Simulation summary

AlB5N3P3 in P3m1
functional: LDA
density of states within about 0.4 eV of the Fermi level: 0.105 states/eV per atom

Al6NP3Sb2 in P3m1, at 6 GPa
functional: PBE+D3(BJ)
density of states within about 0.4 eV of the Fermi level: 0.113 states/eV per atom

HfZrN2 in Fdd2
functional: PBE
density of states within about 0.4 eV of the Fermi level: 0.254 states/eV per atom

FeSrO2 in P4/mmm, ↑↓↑↓ spin stacking of (110) planes
functional: LDA
remark: doubtful
density of states within about 0.4 eV of the Fermi level: 0.925 states/eV per atom
energy relative to the ferromagnetic start: 241.8 meV per Fe atom

VW3S8 in Pmm2, +1.2% shear, axes [001] and [100]
functional: GFN1-xTB (tight binding)
density of states within about 0.4 eV of the Fermi level: 0.382 states/eV per atom
energy relative to the unstrained cell: 0.487 meV/atom
shear stress: 0.790 GPa

AlInMn4B4 in Cmmm, FM spin arrangement
functional: AM05
density of states within about 0.4 eV of the Fermi level: 0.715 states/eV per atom
largest spin moment on one atom: 0.000 μB

Mn2HfSr3O9 in P4mm, biaxially strained by -2.25% in the (001) plane, cell otherwise fixed
functional: r²SCAN
density of states within about 0.4 eV of the Fermi level: 0.262 states/eV per atom
largest spin moment on one atom: 2.723 μB
energy relative to the unstrained cell: 17.91 meV/atom
mean in-plane stress, positive in tension: -10.32 GPa

CrPtO2 in C2/m, under uniaxial strain of -3% in the [001] direction
functional: PBE
density of states within about 0.4 eV of the Fermi level: 0.170 states/eV per atom
largest spin moment on one atom: 2.693 μB
energy relative to the unstrained cell: 11.84 meV/atom
uniaxial stress, positive in tension: -10.81 GPa

WMo2VS8 in Imm2
functional: PBE+D3(BJ)
density of states within about 0.4 eV of the Fermi level: 0.236 states/eV per atom

β-Fe2PO5, under uniaxial strain of -1% in the [110] direction
functional: PBEsol
density of states within about 0.4 eV of the Fermi level: 0.519 states/eV per atom
largest spin moment on one atom: 3.531 μB
energy relative to the unstrained cell: 0.624 meV/atom
uniaxial stress, positive in tension: -1.948 GPa
measured: unstrained Fe2PO5 (Pnma): ordered moment 4.22 μB (for Fe, the larger of two iron sites, at 12.1 K)

Bi in Im-3m
functional: PBEsol
density of states within about 0.4 eV of the Fermi level: 0.645 states/eV per atom

SrRuO3 in P4/mmm
functional: r²SCAN
density of states within about 0.4 eV of the Fermi level: 0.424 states/eV per atom
largest spin moment on one atom: 1.387 μB
measured: SrRuO3 (perovskite, Pnma): ordered moment 1.4 μB (for Ru, neutron diffraction)